CsCl-type AuLu / PBE+D3(BJ) / volume: 21.3 Å³/atom [observed: volume = 21.35 Å³/atom (diffraction)]
ZrPt in Pm-3m / PBE / volume: 18.9 Å³/atom [observed: volume = 18.13 Å³/atom (diffraction)]
Li3Sb in Fm-3m / PBEsol / volume: 17.1 Å³/atom [observed: volume = 17.64 Å³/atom (diffraction)]
A-type yttrium oxide / HSE06@PBE / theoretical band gap: 5.92 eV [observed: Y2O3 (Ia-3): optical gap = 5.61 eV (polycrystal, Tauc analysis of the UV absorption edge)]
RuTiO4 in Pmn21, No. 31, -2.25% uniaxial strain along [001], other dimensions held / PBE (remark: doubtful) / density of states within about 0.4 eV of the Fermi level: 0.417 states/eV per atom
alpha-quartz SiO2 in P3221, -2% uniaxial strain along [0001] / AM05 / volume: 12.2 Å³/atom [observed: unstrained SiO2 (P3121): volume = 12.58 Å³/atom (diffraction)]
VAlC2 in P3m1, No. 156, -2% biaxial strain in the (0001) plane / PBEsol / strain normal to the (0001) plane: 1.223 %
Mg2SnGeO6 in R3 / PBE+D3(BJ) / formation energy: -2.12 eV/atom
GaIn3As2Sb2 in P-4m2, No. 115 / PBE+D4 / theoretical band gap: 0.00 eV
GeScBiTe4 in Cmme, No. 67 / r2SCAN / energy relative to the I-4m2 order: -6.116 meV/atom
NiMnBa2O6 in P4/mmm, No. 123, -1% uniaxial strain along [110] / PBEsol / magnetic moment: 0.42 μB/atom
hexagonal lanthanum oxide in P-3m1, No. 164, -3% biaxial strain in the (0001) plane / PBEsol / lattice constant a: 3.787 Å / lattice constant c: 6.269 Å / density: 6.946 g/cm³ / mean distance to the nearest neighbour: 2.374 Å / shortest distance from La to its first shell of neighbours: 2.299 Å / longest distance from La to its first shell of neighbours: 2.676 Å [observed: unstrained La2O3 (hexagonal, P-3m1): a = 3.945, c = 6.151 Å, density = 6.51 g/cm³ (X-ray)]
Sn3S5Se in P3m1, No. 156 / PET-OMat-S+D3(BJ) (machine-learned potential) / formation energy: -0.51 eV/atom
GeSi3C4 in P3m1, No. 156 / r2SCAN / volume: 10.7 Å³/atom
SnZrTiS6, sheet / PBE / ionization potential: 6.46 eV
Zr3N2O3 in Cmc21, No. 36, +2% biaxial strain in the (100) plane / MACE-MPA-0 (machine-learned potential) / volume: 15.1 Å³/atom
ZnHgSe2 in P3m1, No. 156, -1% uniaxial strain along [0001] / PBEsol / lowest optical phonon at the zone centre (negative if imaginary): 26.40 cm⁻¹
NiTi3Si4 in Pm, No. 6 / revPBE / theoretical band gap: 0.00 eV
As2SeS2, atomically thin sheet, -2% biaxial strain in its plane / HSE06 / ionization potential: 6.18 eV
TiHfN in Pmn21, No. 31, -0.8% uniaxial strain along [010] / r2SCAN / density of states within about 0.2 eV of the Fermi level: 0.433 states/eV per atom / energy relative to the unstrained cell: 0.315 meV/atom / uniaxial stress, positive in tension: -1.081 GPa
Cd2SnGeO6 in R3, on the lattice of Cu2SnGeO6 / PBEsol / lowest optical phonon at the zone centre (negative if imaginary): 83.31 cm⁻¹
vanadium diselenide in P-3m1, No. 164 / PBE+D3(BJ) (remark: not the ground state; without LO-TO splitting) / highest zone-center phonon: 349 cm-1
CoVSi in F-43m, No. 216, -3% biaxial strain in the (001) plane, other dimensions held / r2SCAN / hole mass (harmonic mean over directions): 0.653 m_e
Se in P3121, +3% biaxial strain in the (0001) plane / PBE+D3(BJ) (remark: doubtful) / mean electronic relative permittivity: 16.65 [observed: unstrained Se (P3121): electronic permittivity = 8 (in the basal plane, 298 K, crystalline)]
GeGa2Te4, atomically thin sheet, on the lattice of GeSb2Te4 / PBE (remark: doubtful) / work function: 5.09 eV
zinc thiogallate, atomically thin sheet / PBEsol / lattice constant a: 3.654 Å
YSc2N3 in P-3m1 / PET-OMat-S+D3(BJ) (machine-learned potential) (remark: without LO-TO splitting) / highest zone-center phonon: 623 cm-1
ScCu2AlO4 in P-3m1 / WC / volume: 11.3 Å³/atom
Fe3MnGe8 in C222, No. 21, +2% uniaxial strain along [010] / PET-OMat-S (machine-learned potential) / energy relative to the unstrained cell: 3.506 meV/atom / uniaxial stress, positive in tension: 3.759 GPa
AlInY2N4 in P3m1, No. 156 / PBEsol (remark: doubtful) / hole mass (harmonic mean over directions): 0.439 m_e
nickel ditelluride in Pa-3, No. 205 / LDA / shear modulus (Hill average): 41.19 GPa / Young's modulus (Hill average): 108.2 GPa / elastic constant C11: 156.8 GPa / elastic constant C12: 66.52 GPa / elastic constant C44: 38.75 GPa / Poisson's ratio (Hill average): 0.313
SrHfCu10 in P6/mmm, +1.5% biaxial strain in the (10-10) plane / PBEsol (remark: doubtful) / strain normal to the (10-10) plane: -1.350 %